Computed values

We ran DFT (LDA) on MnFe3 (space group Pm-3m) (remark: doubtful; without LO-TO splitting) and found that its highest optical phonon frequency at Γ is 216 cm-1. When Cl1 H2 Hg1 N1 (space group #51) is calculated with SCAN+rVV10, the calculated energy band gap is 2.77 eV. We ran DFT-PBEsol on Ca2PtSe (space group P4/mmm) (remark: without LO-TO splitting) and found that its highest optical phonon frequency at Γ is 205 cm-1. When LaNi4Ge (space group Cmmm) is calculated with DFT-PBEsol, the average volume per atom is 14.3 Å^3/atom. We ran DFT-PBEsol on GeTi3O8 (space group P2/m) and found that its bulk modulus is 227 GPa. When the hafnium niobium molybdenum nitride HfNbMo2N4 (space group #10) is calculated with DFT-HSE06, the near-Fermi-level density of states (DOS, window half-width ≈ 0.2 eV) is 0.336 states/eV per atom. When Al6PAs4Sb (space group Pmm2) is calculated with GFN1-xTB (tight binding), the lowest q = 0 optical phonon frequency ν_opt (minus sign if imaginary) is -35.34 cm-1. When SnSi3 (space group R3m) is calculated with PET-OMat-S (machine-learned potential), the ΔHf is 0.14 eV/atom. When CdAl2SiN4 (space group I-42m) (at 10 GPa) is calculated with DFT-HSE06, the lowest q = 0 optical phonon frequency ν_opt (minus sign if imaginary) is 191.8 cm-1. When Fr2SnCl4 (space group I4/mmm) (on the lattice of Fr2GeCl4) is calculated with DFT-PBEsol (remark: without LO-TO splitting), the highest optical phonon frequency at Γ is 198 cm-1. We ran DFT-PBEsol on the calcium iron oxide Ca2FeO3 (space group #71) and found that its ΔHf is -2.39 eV/atom. When intermetallic Ru3Rh (space group #25) is calculated with DFT-r2SCAN, the near-Fermi-level density of states (DOS, window half-width ≈ 0.2 eV) is 0.861 states/eV per atom, the Fermi-surface average of vF is 5.249 10⁵ m/s, the Drude ħω_p (rms average over x, y and z) is 7.535 eV and the (ρλ)_avg over directions is 5.361 10⁻¹⁶ Ω m². We ran DFT (LDA) on intermetallic Ca2RuGa3 (space group #166) and found that its average volume per atom is 17.8 Å^3/atom. When the strontium iridium nickel boride SrIrNiB2 (space group #119) is calculated with MACE-MPA-0 (machine-learned potential), the bulk modulus is 87 GPa. In the lab, AlN (F-43m) shows a smallest direct gap of 5.93 eV (film, spectroscopic ellipsometry). When zinc-blende aluminum nitride (+3% strain applied along the [001] axis) is calculated with DD-RSH-CAM, the calculated min. direct gap is 6.110 eV. We ran DFT-r2SCAN on Mg1 Se3 Te1 Zn3 (space group #156) and found that its unit-cell parameter a is 4.134 angstrom, its unit cell dimension c is 13.56 angstrom, its mass density is 4.840 g/cm3 and its average nearest-neighbor distance is 2.497 angstrom.